{"compound": "Mg2CdZnO4 (010) surface", "space_group": "Amm2, No. 38", "system": "slab thickness = 16.0 Å", "method": "GGA-PBE", "surface formation energy [J m⁻²]": 0.88}
{"compound": "ZrTiTeSe3", "system": "two-dimensional structure", "method": "SevenNet-0 (machine-learned potential)", "formation energy per atom [eV/atom]": -1.15}
{"compound": "α-Si3N4", "space_group": "P31c, No. 159", "system": "Bi(Si) center (site 2 of 2), sublattice concentration 1/12", "method": "LDA", "remark": "doubtful", "net spin magnetisation per cell [μ_B]": 0.487, "highest spin magnetic moment among all atomic sites [μ_B]": 0.105}
{"compound": "Zr2N (100) surface", "space_group": "P42/mnm, No. 136", "system": "slab thickness = 13.4 Å", "method": "GGA-PBE", "density of states within about 0.2 eV of the Fermi energy [states/eV per atom]": 0.782}
{"compound": "Ga2PSb (11-20) surface", "space_group": "P3m1, No. 156", "system": "slab thickness = 6.2 Å", "method": "GGA-PBE", "mean NN distance [Å]": 2.440, "film thickness (nucleus to nucleus) [Å]": 4.916, "minimum interatomic distance [Å]": 2.335}
{"compound": "Si3Ge3N8", "space_group": "Cc", "system": "Se substituting for N (site 4 of 8), 1 in 16", "method": "MACE-MPA-0+D3(BJ) (machine-learned potential)", "energy of substitution [eV]": 4.10}
{"compound": "PtGa", "space_group": "P213", "method": "r²SCAN", "density of states within about 0.2 eV of the Fermi energy [states/eV per atom]": 0.221}
{"compound": "ScGaN2", "space_group": "P3m1, No. 156", "method": "r²SCAN", "V/N [Å3/atom]": 13.0}
{"compound": "h-ScN", "space_group": "P63/mmc", "system": "O substituting for N, 1 in 16", "method": "GGA-PBE", "energy of substitution [eV]": -2.74}
{"compound": "W2S3Se", "space_group": "P3m1", "system": "P substituting for Se, 1 in 4", "method": "PET-OMat-S+D3(BJ) (machine-learned potential)", "energy of substitution [eV]": 0.82}
{"compound": "Ca2N", "space_group": "R-3m, No. 166", "system": "C(N) center, 25% C doping", "method": "MS2", "density of states within about 0.4 eV of the Fermi energy [states/eV per atom]": 0.386}
{"compound": "MgCdZnO3", "space_group": "P3m1, No. 156", "method": "MACE-MPA-0 (machine-learned potential)", "GH [GPa]": 32.48, "Hill-averaged Young's modulus [GPa]": 87.83, "elastic constant C11 [GPa]": 150.8, "elastic constant C12 [GPa]": 69.62, "elastic constant C13 [GPa]": 66.41, "elastic constant C33 [GPa]": 188.3}
{"compound": "Pt2SSeTe2", "space_group": "P3m1", "system": "(11-20) surface, 3.9 Å film", "method": "GGA-PBEsol", "density of states within about 0.2 eV of the Fermi energy [states/eV per atom]": 0.472}
{"compound": "GeSiO4", "space_group": "P21", "system": "neutral O vacancy (site 1 of 4), 24-atom cell", "method": "PBE+D3", "theoretical largest gap near EF [eV]": 4.107, "theoretical electronic gap between occupied and empty levels [eV]": 4.107}
{"compound": "Mn2CoNiSb2", "space_group": "R3m, No. 160", "system": "Pb(Sb) center (next to 3 Co and 1 Ni), sublattice concentration 1/8", "method": "MACE-MPA-0 (machine-learned potential)", "energy of substitution [eV]": 1.54}
{"compound": "alpha-SnSe", "system": "two-dimensional structure, 3 ML", "method": "LDA", "E_vac − E_VBM [eV]": 4.62, "experimental value": "SnSe (orthorhombic (GeS-type, Pnma)): ionisation energy = 4.92 eV ((100) face, XPS secondary cut-off)"}
{"compound": "AgHF2 (10-10) surface", "space_group": "R-3m, No. 166", "system": "slab thickness = 7.8 Å", "method": "PBE+D4", "remark": "doubtful: it includes the strain energy of another functional's geometry", "surface formation energy [J m⁻²]": 0.39}
{"compound": "HfMoWTiO8", "space_group": "Pm, No. 6", "method": "GGA-PBEsol", "mean separation ⟨d⟩ between tungsten and its 6 closest neighbors [Å]": 2.001, "mean separation ⟨d⟩ between molybdenum and its 6 closest neighbors [Å]": 2.031}
{"compound": "NiB", "system": "slab model of the (001) surface, ~9 Å thick, outermost B replaced by C", "method": "GGA-PBEsol", "density of states within about 0.2 eV of the Fermi energy [states/eV per atom]": 0.515}
{"compound": "SnHf3O8", "space_group": "Immm", "method": "GGA-PBEsol", "formation energy per atom [eV/atom]": -3.15}
{"compound": "AlCu", "space_group": "P-6m2", "system": "(11-20) surface, 9.8 Å film", "method": "GGA-PBE", "theoretical bandgap [eV]": 0.00, "experimental value": "bulk AlCu (body-centered orthorhombic): band gap = 0 eV (metallic, no gap)"}
{"compound": "PtSnS (001) surface", "space_group": "P213, No. 198", "system": "slab thickness = 12.2 Å", "method": "GGA-PBE", "CBM depth below vacuum [eV]": 4.54}
{"compound": "Pb5SeTe4 (100) surface", "space_group": "C2/m, No. 12", "system": "slab thickness = 13.2 Å", "method": "GGA-PBE", "surface formation energy [J m⁻²]": 0.29}
{"compound": "SnGeSb2", "space_group": "P-3m1, No. 164", "method": "PET-OMAD-S (machine-learned potential)", "remark": "doubtful: the cell and its end members may not have kept one structure", "mixing energy relative to GeSb and SnSb in the P63/mmc structure [meV per atom]": 4.920}
{"compound": "rhombohedral In2O3 (0001) surface", "system": "slab thickness = 7.4 Å", "method": "GGA-PBE", "surface formation energy [J m⁻²]": 0.98}
{"compound": "Al3NP2", "space_group": "Pm, No. 6", "method": "MACE-MPA-0 (machine-learned potential)", "GH [GPa]": 47.13, "Hill-averaged Young's modulus [GPa]": 123.1, "max. Γ phonon freq. (computed cell) [cm-1]": 603.5, "Poisson's ratio (Voigt–Reuss–Hill average)": 0.305, "Vickers hardness HV from an empirical formula [GPa]": 7.117, "polycrystalline longitudinal sound velocity [km s⁻¹]": 8.031}
{"compound": "Fe3CoPdNi", "space_group": "Amm2, No. 38", "method": "SevenNet-l3i5 (machine-learned potential)", "GH [GPa]": 58.30, "Hill-averaged Young's modulus [GPa]": 157.8}
{"compound": "Mo", "space_group": "Im-3m", "method": "GGA-PBE", "a [Å]": 3.163, "experimental value": "a = 3.147 Å (powder, 298 K, X-ray diffraction)"}
{"compound": "zinc-blende HgTe (110) surface", "system": "slab thickness = 11.5 Å", "method": "GGA-PBE", "CBM depth below vacuum [eV]": 4.39, "experimental value": "HgTe (F-43m): electron affinity = 5.5 eV"}
{"compound": "BaAl2Te4 (100) surface", "space_group": "I422, No. 97", "system": "slab thickness = 12.7 Å", "method": "GGA-PBEsol", "E_vac − E_VBM [eV]": 5.42}
{"compound": "Cu3Au-type Pt3Cd", "system": "neutral v(Pt) center, 32-atom simulation cell", "method": "r²SCAN", "mean outward displacement of first-shell atoms from the defect site [Å]": -0.044, "greatest distance moved by any host atom [Å]": 0.158}
{"compound": "bcc In", "method": "PET-OMat-S (machine-learned potential)", "V/N [Å3/atom]": 27.7, "experimental value": "In (I4/mmm): volume = 26.02 Å³/atom (diffraction)"}